Within r²SCAN+rVV10, S2Se2TiZn2 in Fmm2 is found to have a calculated smallest direct gap of 1.624 eV.
AlAsInP in Pmmn was studied in GGA-PBEsol, where its calculated band gap equals 0.00 eV.
Hf3PtSe8 in P-3m1 (under biaxial strain of -0.8% in the (0001) plane) was studied in r²SCAN+D3(BJ), where its lattice constant a equals 3.707 Å, its lattice constant c equals 24.23 Å, its density equals 7.843 g/cm³, its mean distance to the nearest neighbour equals 2.621 Å, its shortest distance from Pt to its first shell of neighbours equals 2.508 Å and its longest distance from Pt to its first shell of neighbours equals 2.508 Å.
3R-silver indium oxide was studied in r²SCAN, where its volume equals 14.8 Å³/atom. Experiment gives it a volume of 14.63 Å³/atom (diffraction).
Within revTPSS, TiRuCN in P-3m1 (remark: doubtful: it includes the strain energy of another functional's geometry) is found to have a formation energy of -0.23 eV/atom.
Within HSE, MoCu3 in Pmmm is found to have a mean Fermi velocity of 5.371 10⁵ m/s.
AlCo4Nb in F-43m was studied in PET-OMat-S (machine-learned potential), where its shear modulus (Hill average) equals 71.08 GPa, its Young's modulus (Hill average) equals 191.1 GPa, its elastic constant C11 equals 279.5 GPa, its elastic constant C12 equals 167.4 GPa, its elastic constant C44 equals 83.32 GPa and its Poisson's ratio (Hill average) equals 0.344.
Au2Cd2MgY in P-3m1 (under biaxial strain of +1% in the (0001) plane) was studied in r²SCAN+rVV10, where its density of states within about 0.2 eV of the Fermi level equals 0.449 states/eV per atom, its energy relative to the unstrained cell equals 2.704 meV/atom and its mean in-plane stress, positive in tension equals 2.011 GPa.
Within r²SCAN+D3(BJ)-ATM+SOC, C3NTi3V in Amm2 is found to have a volume of 9.6 Å³/atom.
Ga5InSb6 in R3 was studied in r²SCAN, where its lowest optical phonon at the zone centre (negative if imaginary) equals 39.21 cm⁻¹.
Within mBEEF, LaInTe2 in R3m (+2% uniaxial strain along [11-20]) is found to have a calculated smallest direct gap of 1.688 eV.
Ag2Ba2S2SeTe3Y2 in Cm was studied in GGA-PBEsol, where its mean electron effective mass equals 0.49 m_e.
MgO2Rb2 in Ibam was studied in SevenNet-0 (machine-learned potential), where its bulk modulus equals 32 GPa.
Ni5V in Cmmm was studied in MACE-MPA-0 (machine-learned potential), where its lowest optical phonon at the zone centre (negative if imaginary) equals 149.9 cm⁻¹.
GeSi3 in P-4m2 (+0.8% uniaxial strain along [100]) was studied in Tersoff (force field), where its volume equals 20.7 Å³/atom.
CdGa4P4Se in R3m was studied in r²SCAN (remark: without LO-TO splitting), where its highest zone-center phonon frequency equals 375 cm-1.